Calculated properties

With HSE06, we obtain for Ba₂HgWO₆ in I4̄2m a net spin moment of 0.00 μ_B/atom.
Calculations on FeSi-type ZrSb with r2SCAN yield a signed spin polarisation of the current (majority +, minority −) of 0.0 %, an ωp,min over all directions of 3.82 eV, a largest plasma energy ħω_p along any direction of 3.82 eV, a resistivity–mean free path product of 19.0 10⁻¹⁶ Ω m², a (ρλ)_min (best transport axis) of 19.0 10⁻¹⁶ Ω m² and a ρλ along the worst axis of 19.0 10⁻¹⁶ Ω m².
Calculations on CsCl-type thallium bromide in Pm3̄m with r2SCAN yield a calculated energy gap of 2.33 eV. Measurements on it find a band gap of 2.68 eV (CsCl type, indirect).
With PBE, we obtain for Li₂TiNiAl₄ in P4/mmm a D_calc of 3.29 g cm⁻³, an energy relative to competing phases of 75 meV atom⁻¹, a cohesive energy of the solid of 3.70 eV/atom and a DOS at the Fermi level of 0.39 per eV per atom.
With r²SCAN+rVV10, we obtain for BiMgO(BO₃) in Pbcn a pressure coefficient of the mean refractive index of 14.07 10⁻³ per GPa, a maximum stress-optic coefficient of 7.74 per TPa, a maximum acousto-optic figure of merit M2 for longitudinal waves of 21 10⁻¹⁵ s³/kg and a largest Brillouin scattering figure of merit n⁷p²/ρv of 326.5 10⁻⁹ m² s/kg.
With r2SCAN, we obtain for lithium aluminate (LiAlO₂) in P4/nmm a net spin moment of 0.00 μ_B/atom.
Calculations on OsCu₂AlSi in I4mm with r2SCAN yield a net spin moment of 0.00 μ_B/atom.
Calculations on ThMoB2 in Pnma with PBE yield a formation energy of -0.36 eV/atom.
With r2SCAN, we obtain for lead bromide (PbBr₂) in P321 a formation energy of -1.03 eV/atom. Measurements on PbBr2 (Pnma) find a formation enthalpy of -278.7 kJ/mol (standard enthalpy quoted from a thermochemical table).
With r2SCAN, we obtain for neodymium dititanate (Nd₂Ti₂O₇) in P2₁ a mean atomic volume of 12.4 Å^3/atom. Experimentally, it has a volume of 12.26 Å³/atom (293 K, diffraction).
Calculations on tetragonal perovskite cesium strontium chloride with r²SCAN+rVV10 yield a D_calc of 3.14 g cm⁻³, an energy relative to competing phases of 21 meV atom⁻¹ and a cohesive energy of the solid of 4.02 eV/atom.
Calculations on ScInPb₂ in P4/mmm with r²SCAN+rVV10 yield a formation energy of -0.24 eV/atom.
With r2SCAN, we obtain for LiTi₂O₄ in Imm2 a net spin moment of 0.00 μ_B/atom.
Calculations on IrHg₄ in Im3̄m with isotropic Eliashberg theory in PBEsol yield a superconducting critical temperature Tc from the isotropic Eliashberg equations of 0.9 K.
Calculations on Sc₃Ti₂Sb₃ in P6₃/mcm with PBEsol yield a D_calc of 6.10 g cm⁻³ and a DOS at the Fermi level of 0.54 per eV per atom.
With r2SCAN, we obtain for spinel cadmium indium sulfide a maximum zone-center phonon frequency without the nonanalytic correction of 358 cm-1, a wavenumber of the most intense infrared absorption band of 211 cm-1, a strength of the most intense infrared absorption line normalised to the summed strength of all lines of 76 %, an integrated intensity of the strongest infrared band of 2145 km/mol per formula unit and a volume-normalized sum of all IR mode intensities of 17.37 km/mol per Å³. Experimentally, it has a highest zone-centre phonon of 366 cm⁻¹ (spinel, single crystal, Raman, A1g mode).
With r²SCAN+rVV10, we obtain for CsICl₄ in C2/c a net spin moment of 0.00 μ_B/atom.
Calculations on LiBa₅Au in P6̄m2 with r2SCAN yield a formation energy of -0.27 eV/atom.
Calculations on β-bismuth niobate with r2SCAN yield a bulk modulus B0 of 88 GPa.
Calculations on Ca4Mg in P63/mmc with r2SCAN yield a net spin moment of 0.00 μ_B/atom.
Calculations on Ca₂HgN in R3̄m with r²SCAN+rVV10 yield a spectral width of the transparent region above the lowest plasmon frequency of 0.00 eV, a width of the spectral range with hyperbolic behavior of 1.27 eV, a chroma in the L*a*b* color space of 11, a L* of 59, a CIELAB red–green component of -10 and a b* value of 3.
Calculations on ferroelectric LiNbO3 in R3c with HSE06, on the structure from r²SCAN yield a HSE06 electronic dielectric constant of 4.57. As measured, it has an electronic permittivity of 4.5 (single crystal, at 1060 nm, square of refractive index at 1.06 um).
Calculations on Lu(BF4)F2 in Pnma with r2SCAN yield a formation energy of -3.70 eV/atom.
Calculations on Li₂SeCl₆ in P3̄1m with r²SCAN+rVV10 yield a mean atomic volume of 20.6 Å^3/atom.
With HSE06, we obtain for RaAg₂GeSe₄ in I222 a calculated energy gap of 1.10 eV.
With HSE06, we obtain for NaLi₂BN₂ in I4/mmm (remark: without LO-TO splitting) a highest optical phonon frequency at Γ of 1751 cm-1.
With r²SCAN, of the electrons alone, at long wavelengths, we obtain for Rb₂Sr(CO₃)₂ in R3̄m a refractive index of 1.572 and a birefringence Δn of 0.152.
With r²SCAN+rVV10, we obtain for half-Heusler ScPtSb an effective mass of electrons of 1.06 m_e.
With r²SCAN+rVV10, we obtain for Hf₂NbIn in P4/mmm a net spin moment of 0.00 μ_B/atom.
Calculations on Cs₂TeSe₄ in Cmcm with G0W0 with spin-orbit coupling yield a calculated energy gap of 1.98 eV.
Calculations on LaCuP2 in P4/nmm with r²SCAN+rVV10 yield a net spin moment of 0.00 μ_B/atom.
Calculations on ZnHf(BO₃)₂ in R3̄ (gap: G0W0) with the Bethe-Salpeter equation (on r²SCAN's bands, from G0W0's gap) yield a calculated first bright exciton energy (based on the G0W0 gap) of 6.58 eV.